## YCoGa5 (P4/mmm, no. 123), (001) biaxial strain, ε = +0.75%
r2SCAN meta-GGA results
strain along the (001) plane normal: -0.441 %

## U2W (I4/mmm)
GGA-PBEsol results
remark: without LO-TO splitting
highest-frequency Γ mode without LO–TO splitting: 157 1/cm

## Zn3STe2 (Imm2, no. 44)
r2SCANh results
calculated E_gap: 2.12 eV

## UPTe (I4/mmm, no. 139)
LDA (VWN) results
magnetization M: 0.48 μB/atom
expt.: saturation moment per atom 0.4567 μB (5 K, spontaneous moment from easy-axis magnetisation)

## V2RhPt (Cmmm, no. 65)
PBEsol+SOC results
mean density of states in a window of roughly ±0.2 eV centred on E_F: 0.913 states/eV per atom

## Pb4AgAuO6 (Cmcm, no. 63), at 20 gigapascals
GGA-PBEsol results
volume per atom: 13.6 A^3/atom

## Cu2ZnTiS2Se2 (Ama2)
PET-OMat-S (machine-learned potential) results
G_VRH: 17.23 GPa
Young's modulus (Voigt–Reuss–Hill average): 47.33 GPa
maximum phonon frequency at Γ (simulation cell): 397.9 1/cm
energy relative to the Fmm2 ordering: 60.95 meV per atom
Voigt-Reuss-Hill Poisson ratio ν_VRH: 0.374
polycrystalline longitudinal sound velocity: 4.309 km s⁻¹

## silica (I4_1/amd, no. 141), relaxed from anatase
BKS (force field) results
relative total energy (I41/amd phase taken as zero): -320.9 meV per atom

## Ti4SnSiN2 (P-6m2, no. 187)
BEEF-vdW results
volume per atom: 13.5 A^3/atom

## CeNiAlSn3 (Cmcm, no. 63)
MACE-MPA-0 (machine-learned potential) results
ΔH_f: -0.39 eV atom⁻¹

## WSSe (P3m1), +1.5% biaxial strain in the (0001) plane
rev-vdW-DF2 results
volume per atom: 19.7 A^3/atom

## Rh3Cd2In (P4/mmm, no. 123)
r2SCAN meta-GGA results
density ρ: 11.01 g/cm3
⟨d_NN⟩: 2.749 Å
unit-cell edge length a: 3.192 Å
cell length c: 9.596 Å
average Cd-site bond length (14 nearest neighbors): 2.957 Å

## Ag2Cu2Al (Imm2), -1% uniaxial strain along [100]
r2SCAN meta-GGA results
remark: doubtful
strain energy per atom: 0.138 meV per atom

## InGa4P4Sb (Imm2, no. 44), (001) biaxial strain, ε = +2%
r2SCAN meta-GGA results
calculated E_gap: 0.50 eV

## BaAg2Ge2 (I4/mmm, no. 139)
LDA (VWN) results
mean density of states in a window of roughly ±0.2 eV centred on E_F: 0.366 states/eV per atom

## In3Al2As5 (C2/m)
PET-OMat-S (machine-learned potential) results
ΔH_f: -0.09 eV atom⁻¹

## NaGeP (R3m, no. 160)
PET-OMat-S (machine-learned potential) results
bulk modulus: 38 GPa

## CsO2Cl (Cmcm, no. 63), (100) biaxial strain, ε = +3%
GGA-PBEsol results
harmonic average of the effective mass of holes over crystal directions: 2.063 m0
strain energy per atom: 1.748 meV per atom
average in-plane stress (σ_xx + σ_yy)/2 (tensile > 0): 0.506 GPa

## cadmium silicon arsenide (Cm, no. 8)
HSE06 hybrid DFT results
remark: doubtful: it includes the strain energy of another functional's geometry
energy relative to the I-42d ordering: 207.9 meV per atom

## Mn4FePtNi4 (P4mm, no. 99), (001) biaxial strain, ε = -0.8%
HSE06 hybrid DFT results
mean density of states in a window of roughly ±0.2 eV centred on E_F: 0.203 states/eV per atom
spin polarization near the Fermi level: 14.39 %
highest spin magnetic moment among all atomic sites: 4.062 μ_B
strain energy per atom: 0.881 meV per atom
average in-plane stress (σ_xx + σ_yy)/2 (tensile > 0): -1.296 GPa

## LaHfSbO6 (P312, no. 149)
SevenNet-0 (machine-learned potential) results
ΔH_f: -2.81 eV atom⁻¹

## BaSn (P6_3/mmc, no. 194)
TPSS results
remark: doubtful
mean density of states in a window of roughly ±0.2 eV centred on E_F: 1.002 states/eV per atom
mean magnitude of the group velocity on the Fermi surface: 4.102 10⁵ m/s

## Zr4PtGa (I422, no. 97)
PET-OMAD-S (machine-learned potential) results
second-order elastic constant C44: 34.40 GPa
Voigt-Reuss-Hill Poisson ratio ν_VRH: 0.427
polycrystalline longitudinal sound velocity: 3.963 km s⁻¹
shear sound speed (polycrystalline): 1.417 km s⁻¹
Debye temperature (elastic): 177.8 K

## In2PbMgCl6 (R-3, no. 148)
HSE06 hybrid DFT results
calculated E_gap: 3.62 eV